Within PBEsol, In₂AuIrMg₄ (space group P6̄m2) is found to have a volume of 20 Å3/atom. Experiment gives unstrained Ga2S3 (Cc) a volume of 21.34 Å³/atom (294 K, diffraction). Within SevenNet-0 (machine-learned potential), α′-digallium trisulfide (space group Cc) (+1.2% biaxial strain parallel to (001)) is found to have a volume of 23 Å3/atom. LaIBr₂ (space group Cmc2₁) (+1% uniaxial deformation along [100]) was studied in rVV10, where its volume equals 35 Å3/atom. In the lab, TlAgSe (Pnma) shows a volume of 25.11 Å³/atom (diffraction). Within r2SCANh, TlAgSe (space group P4/nmm) is found to have a volume of 26 Å3/atom. CuSnBi (space group F-43m) was studied in r2SCAN, where its volume equals 24 Å3/atom. Within optB86b-vdW, NiRhAl₄ (space group I422) is found to have a volume of 15 Å3/atom. Within MS-B86bl, AuMgAs (space group P6₃mc) is found to have a volume of 19 Å3/atom. Within PET-OMat-S (machine-learned potential), epsilon-tricobalt nitride is found to have a volume of 10 Å3/atom. Within r2SCAN, AuHgBa₂As₂ (space group P6̄m2) is found to have a volume of 29 Å3/atom. Within rVV10, SiSSe (space group P21/c) is found to have a volume of 25 Å3/atom. As measured, unstrained TiPd (Pm-3m) has a volume of 16.08 Å³/atom (diffraction). Within HSE06, B19 TiPd (space group Pmma) (+2.4% biaxial strain in the (100) plane) is found to have a volume of 16 Å3/atom. Within HSE06, Cd₃ZnSSe₂Te (space group Cm) (+1% uniaxial deformation along [010]) is found to have a volume of 28 Å3/atom. AuCuBa₂ (space group P6₃/mmc) was studied in HSE06, where its volume equals 39 Å3/atom. Within HSE06, ZnFrI₃ (space group P6₃/mmc) is found to have a volume of 42 Å3/atom. Within rVV10, AgAsCO (space group P2₁/m) is found to have a volume of 21 Å3/atom. Experiment gives unstrained In6WO12 (R-3) a volume of 12.19 Å³/atom (diffraction). Within PBEsol, In6WO12 (space group R-3) (-1.2% uniaxial strain along [0001]) is found to have a volume of 12 Å3/atom. Pt₂FeMg (space group P4/mmm) (+1% biaxial strain parallel to (001)) was studied in rVV10, where its volume equals 15 Å3/atom. In the lab, PtTe2 (P-3m1) shows a volume of 24.43 Å³/atom (diffraction). Within WC, moncheite (platinum ditelluride) is found to have a volume of 25 Å3/atom. ZrHf₃Y₄Sb₄ (space group C2/m) was studied in r2SCAN, where its volume equals 25 Å3/atom. Within PBEsol, MgHg₂Te₃ (space group Imm2) is found to have a volume of 34 Å3/atom. AlGa₂Bi₂Sb₅ (space group R3m) was studied in r2SCAN, where its volume equals 34 Å3/atom. Within PBEsol+D3(BJ), Ga₄P₃As (space group P3m1) (+1% biaxial strain parallel to (112̄0)) is found to have a volume of 21 Å3/atom. Within r2SCAN, Ga₃CuAs₂Se₂ (space group P4̄m2) is found to have a volume of 22 Å3/atom. Within PBEsol, ZnK₂GeO₄ (space group I4̄) is found to have a volume of 15 Å3/atom.